| compound | space group | system | theory | V/N [A^3/atom] | experimental value |
|---|---|---|---|---|---|
| CoPd3Ni2Si3 | I-4m2 | - | PBEsol | 14 | - |
| half-Heusler ScNiSb | F-43m | - | r2SCAN | 19 | - |
| Ruddlesden-Popper distrontium stannate | I4/mmm | - | PBE | 16 | - |
| SnGeSi2O8 | P3 | at 2 GPa | PBEsol | 17 | - |
| BaSr2Ru3O9 | P4/mmm | -2% uniaxial strain along [100] | PBE | 13 | - |
| digallium triselenide | R-3c | - | PBE | 23 | Ga2Se3 (Cc): volume = 24.56 Å³/atom (diffraction) |
| NaMgSb | P4/nmm | - | PBEsol | 27 | volume = 27.57 Å³/atom (diffraction) |
| Ir6MoSi6 | P6/mmm | - | MACE-MPA-0 (machine-learned potential) | 14 | - |
| Ti2Pt2GeSi | Pmn21 | +0.5% uniaxial strain along [010] | MACE-MPA-0 (machine-learned potential) | 15 | - |
| LiAg3 | I4/mmm | - | PBE | 17 | - |
| Mn2CuZn | P4/mmm | - | SevenNet-0 (machine-learned potential) | 13 | - |
| In4BN3As2 | R3m | - | PBE | 19 | - |
| PtNiAl3 | P3m1 | -0.8% uniaxial strain along [1-100] | PBE | 15 | - |
| CuMnSb | I-4m2 | - | PBE | 19 | - |
| Ba2ZnS3 | Pnma | -1% biaxial strain in the (001) plane | PET-OMat-S (machine-learned potential) | 27 | unstrained Ba2ZnS3 (Pnma): volume = 26.74 Å³/atom (diffraction) |
| K2TaNbO6 | Amm2 | - | PBEsol | 13 | - |
| NaLiB2F8 | Amm2 | +1% biaxial strain in the (010) plane | PBEsol | 12 | - |
| MgZn5Sb4 | P-42m | at 4.5 GPa | PBE | 24 | - |
| cubic calcium titanium oxide | Pm-3m | at 1.5 GPa | LDA | 11 | CaTiO3 (Pnma) at ambient pressure: volume = 11.18 Å³/atom (diffraction) |
| CoNi3Pt8 | Pm-3m | - | PBEsol | 15 | - |
| Ga2NP | P3m1 | -3% biaxial strain in the (0001) plane | PBE | 15 | - |
| MoW2S9 | Cmmm | - | GFN1-xTB (tight binding) | 28 | - |
| CdHgS2 | R3m | - | BLYP | 28 | - |
| Mo2SSe3 | P-3m1 | P-3m1 order with 5% unlike pairs | PET-OMat-S+D3(BJ) (machine-learned potential) | 19 | - |